DFT results

Within DFT-PBEsol, CaO$_6$Ru$_2$Sr [I-42m] is found to have a volume of 11.5 Å³/atom.
Within DFT-PBE, H$_4$K$_4$NiPt [P4/mmm] (remark: doubtful: the gap is so narrow that the bands may be crossed or inverted) is found to have a calculated band gap of 0.03 eV.
A sheet of MoReS$_2$Se$_2$ was studied in DFT-PBE, where its lattice constant a equals 3.194 Å, its lattice constant b equals 5.650 Å, its mean distance to the nearest neighbour equals 2.438 Å, its height between the outermost atoms equals 3.473 Å, its shortest distance from Mo to its first shell of neighbours equals 2.406 Å and its longest distance from Mo to its first shell of neighbours equals 2.599 Å.
A sheet of WZrS3Se was studied in DFT-PBEsol, where its density of states within about 0.2 eV of the Fermi level equals 0.510 states/eV per atom.
Within LAK, N$_2$NbTa [P-6m2] (P-6m2 order with 25% unlike pairs) is found to have a density of states within about 0.4 eV of the Fermi level of 0.058 states/eV per atom.
Within DFT-r2SCAN, HfZrTi2O8 [P422] (-4.5% uniaxial strain along [110], other dimensions held) (remark: doubtful) is found to have a hole mass (harmonic mean over directions) of 1.929 m_e.
ReSeTe [P-6m2] was studied in MS2, where its density of states within about 0.2 eV of the Fermi level equals 0.871 states/eV per atom, its spin polarisation near the Fermi level equals 10.16 % and its largest spin moment on one atom equals 0.354 μB.
Within DFT-PBE, Bi$_2$SnZn [R3m] is found to have a density of 6.974 g/cm³, a mean distance to the nearest neighbour of 2.830 Å, a lattice constant a of 4.684 Å, a lattice constant c of 22.63 Å and a mean distance from the Zn site to its 4 nearest neighbours of 2.774 Å.
Ga$_2$SSe [P-6m2] was studied in DFT-HSE06, where its calculated band gap equals 1.97 eV.
Within DFT-HSE06, O$_6$RuSr$_2$Ti [P4/mmm] (at 2 GPa) is found to have a calculated band gap of 0.00 eV.
Within DFT (LDA), SSeSn [P6$_3$mc] (+0.8% biaxial strain in the (0001) plane) is found to have an energy relative to the unstrained cell of 1.256 meV/atom and a mean in-plane stress, positive in tension of 1.084 GPa.
Within PBEsol+D3, AlGa$_3$O$_6$ [Cm] (-0.8% uniaxial strain along [010]) is found to have a calculated smallest direct gap of 2.367 eV. In the lab, Al0.5Ga1.5O3 (alloy, monoclinic beta, C2/m) shows a band gap of 5.15 eV (film, XPS energy loss onset).
GeSiW [Cm] was studied in PW91 (remark: doubtful: it includes the strain energy of another functional's geometry), where its energy of formation equals -0.06 eV/atom.
W2Mg3 [Fmmm] was studied in PET-OMAD-S (machine-learned potential), where its volume equals 17.3 Å³/atom.
Within RPBE, a sheet of MoSe$_3$TeW (-0.75% uniaxial strain in its plane, at right angles to a shortest lattice vector) (remark: doubtful) is found to have an electron affinity of 3.83 eV.
Within SevenNet-l3i5 (machine-learned potential), N$_7$Sc$_4$Y$_3$ [Cm] (-3% biaxial strain in the (001) plane) is found to have a volume of 12.5 Å³/atom.
Within DFT-PBE, CrHfN$_3$Zr [Imm2] (remark: doubtful) is found to have a volume of 11.0 Å³/atom.
NaPSn [P6$_3$mc] (+3% biaxial strain in the (10-10) plane) was studied in RPBE, where its hole mass (harmonic mean over directions) equals 0.488 m_e, its energy relative to the unstrained cell equals 8.680 meV/atom and its mean in-plane stress, positive in tension equals 1.544 GPa.
K$_2$Li$_8$NbO$_{10}$V [P1] was studied in DFT-r2SCAN (remark: doubtful), where its hole mass (harmonic mean over directions) equals 2.679 m_e.
ErNdFe17 [R3m, #160] was studied in DFT-PBE, where its volume equals 13.6 Å³/atom.
Within DFT-HSE06, HfSnSO [P3m1] is found to have a calculated band gap of 0.00 eV.
AsAu$_4$In [F-43m] was studied in DFT-PBEsol, where its volume equals 19.5 Å³/atom.
cubic AlLaO$_3$ (+2.4% biaxial strain in the (001) plane) was studied in PW91, where its mean electron mass equals 0.56 m_e.
Within DFT-PBE, CoF$_4$Ni [Cmmm] (+3.6% biaxial strain in the (001) plane) is found to have a lattice constant a of 6.928 Å, a lattice constant b of 6.934 Å, a lattice constant c of 3.057 Å, a density of 4.379 g/cm³, a mean distance to the nearest neighbour of 2.050 Å and a shortest distance from Ni to its first shell of neighbours of 2.042 Å.